trigonal PbGe11 (P3m1) was studied in GFN1-xTB (tight binding), where its density of states within about 0.4 eV of the Fermi level equals 0.126 states/eV per atom. Within DFT-r2SCAN, monoclinic PbCr4O9 (P2/c) is found to have a largest spin moment on one atom of 2.850 μB. Within PET-MAD-S 1.6+D3(BJ) (machine-learned potential), trigonal ordered MoSe1.5Te0.5 (P3m1) (-0.8% equibiaxial strain in (0001)) is found to have an energy relative to the unstrained cell of 1.357 meV/atom and a mean in-plane stress, positive in tension of -1.291 GPa. monoclinic WReS2Te2 (Pm) was studied in PBE+D3(BJ), where its energy of formation equals -0.34 eV per atom. Within DFT-PBEsol, trigonal Ga5AlAs5Bi (P3m1) is found to have an energy of formation of -0.22 eV per atom. orthorhombic Mg10GaAs (Amm2) was studied in DFT-PBEsol, where its energy of formation equals -0.06 eV per atom. Within DFT-PBEsol, tetragonal ordered PdGe0.5Si0.5 (P4/mmm) (remark: without LO-TO splitting) is found to have a top optical phonon of 304 cm⁻¹. Within MACE-MPA-0 (machine-learned potential), RbLaSn2O6 (P4/mmm) (+0.75% biaxial strain in the (100) plane) is found to have an energy relative to the unstrained cell of 1.435 meV/atom and a mean in-plane stress, positive in tension of 2.152 GPa. Within rVV10, orthorhombic InB3N4 (Imm2) is found to have a calculated smallest direct gap of 0.422 eV. trigonal CsInI2 (P-3m1) was studied in DFT-PBE, where its lowest optical phonon at the zone centre (negative if imaginary) equals 25.32 cm⁻¹, its mean electronic relative permittivity equals 3.917 and its long-wavelength refractive index (mean over directions) equals 1.979. Within DFT-PBEsol, monoclinic ordered Mg0.25Zn0.75Te (Cm) is found to have a mean distance from the Te site to its 4 nearest neighbours of 2.667 Å. orthorhombic Sc3GaAl2N6 (Amm2) ((100) in-plane biaxial strain of +2.4%, no out-of-plane cell relaxation) was studied in DFT-PBEsol, where its hole mass (harmonic mean over directions) equals 0.402 m_e, its energy relative to the unstrained cell equals 16.51 meV/atom and its mean in-plane stress, positive in tension equals 9.130 GPa. Within DFT-r2SCAN, monoclinic ordered Hf0.25Ti0.75Si (Pm) (+3% strain applied along the [010] axis) is found to have a density of states within about 0.2 eV of the Fermi level of 0.269 states/eV per atom. Within DFT-PBE, rhombohedral AsFeO3 (R3m) is found to have a volume of 13.3 Å³ per atom. rock-salt PbSe was studied in DFT-HSE06, where its calculated band gap equals 0.57 eV. Measurements on it find a band gap of 0.28 eV (300 K, direct). Within DFT-PBEsol, LiCaAlF6 (LiCAF) is found to have a lattice constant a of 5.003 Å, a lattice constant c of 9.634 Å, a density of 2.989 g/cm³ and a mean distance to the nearest neighbour of 1.888 Å. In experiments on it, a = 5.02, c = 9.67 Å (colquiriite) and the density is 2.95 g/cm³ (colquiriite, calculated from X-ray cell). Within HSE06@PBE, willemite-II Si3N4 (I-43d) (+1.5% uniaxial strain along [001]) is found to have a calculated smallest direct gap of 5.641 eV. When unstrained Si3N4 (Fd-3m) is measured, the band gap is 5.05 eV. hexagonal ordered Hg0.5Cd0.5S (P63mc) (+0.75% shear deformation between [0001] and [11-20]) was studied in DFT (LDA), where its energy relative to the unstrained cell equals 0.057 meV/atom and its shear stress equals 0.101 GPa. orthorhombic ordered InAs0.5Sb0.5 (Pmn21) was studied in DFT-PBEsol, where its elastic Debye temperature equals 212.0 K. Within PET-OMAD-S+D3(BJ) (machine-learned potential), Sb2As2Se3Te3 (Pm) (+1.2% uniaxial strain along [100]) is found to have an energy relative to the unstrained cell of 0.375 meV/atom and a uniaxial stress, positive in tension of 0.395 GPa. alpha-quartz SiO2 (P3121) (at 20 GPa) was studied in r2SCAN+D3(BJ), where its calculated band gap equals 7.46 eV. In the lab, SiO2 (quartz, P3121) at ambient pressure shows a band gap of 9.0 eV (approximate). Within SCAN, WMoO6 (Pmma) (Pmma order with 33% unlike pairs) (remark: doubtful: it includes the strain energy of another functional's geometry) is found to have an energy relative to the Pmma order with 67% unlike pairs of -0.386 meV/atom. tetragonal ZnSnS2 (P4/nmm) (at 2 GPa) was studied in r2SCAN+rVV10, where its lattice constant a equals 4.783 Å, its density equals 4.579 g/cm³, its mean distance to the nearest neighbour equals 2.530 Å and its mean distance from the Zn site to its 4 nearest neighbours equals 2.391 Å. tetragonal PbAs2Nb2O9 (I4/mmm) was studied in PBE+D3(BJ), where its mean electron mass equals 0.46 electron masses. rhombohedral ordered In0.5Ga0.5Se (R3m) was studied in PBE+D3(BJ), where its lattice constant a equals 3.896 Å, its lattice constant c equals 24.39 Å, its density equals 5.323 g/cm³, its mean distance to the nearest neighbour equals 2.571 Å, its shortest distance from Se to its first shell of neighbours equals 2.515 Å and its longest distance from Se to its first shell of neighbours equals 2.632 Å. Within PET-OMat-S+D3(BJ) (machine-learned potential), wurtzite CdSe (+1% strain applied along the [0001] axis) is found to have an energy relative to the unstrained cell of 0.523 meV/atom and a uniaxial stress, positive in tension of 0.583 GPa. monoclinic ordered Sc2Se1.5Te1.5 (P2/m) was studied in PBE+D3(BJ), where its density equals 5.118 g/cm³, its mean distance to the nearest neighbour equals 2.705 Å, its lattice constant a equals 6.841 Å, its lattice constant b equals 3.947 Å, its lattice constant c equals 9.844 Å and its β of the conventional cell equals 102.6 °. Within DFT-r2SCAN, monoclinic LuAlTa2O8 (P2) is found to have an energy of formation of -3.39 eV per atom. Within DFT-PBEsol, face-centered cubic Pt is found to have an elastic constant C44 of 78.12 GPa, a Poisson's ratio (Hill average) of 0.394, a longitudinal speed of sound in a polycrystal of 4.186 km/s, a transverse speed of sound in a polycrystal of 1.750 km/s and an elastic Debye temperature of 238.8 K. Measurements on it find a C44 of 76.5 GPa (single crystal, 300 K), a Poisson's ratio of 0.39, a longitudinal speed of sound of 4.075 km/s (298 K), a transverse speed of sound of 1730 m/s, or 1.73 km/s (293 K) and a Debye temperature of 226 K (from elastic constants, from elastic moduli). A 2D sheet of ordered AlTe0.5Se0.5 was studied in DFT-PBEsol (remark: without LO-TO splitting), where its top optical phonon equals 441 cm⁻¹. Within MACE-MPA-0 (machine-learned potential), SiGe (Pmma) (-2.4% biaxial strain in the (100) plane) is found to have a lowest optical phonon at the zone centre (negative if imaginary) of 106.8 cm⁻¹. Sn4C9Si3 (P3m1) (at 2 GPa) was studied in rev-vdW-DF2, where its density of states within about 0.4 eV of the Fermi level equals 0.163 states/eV per atom.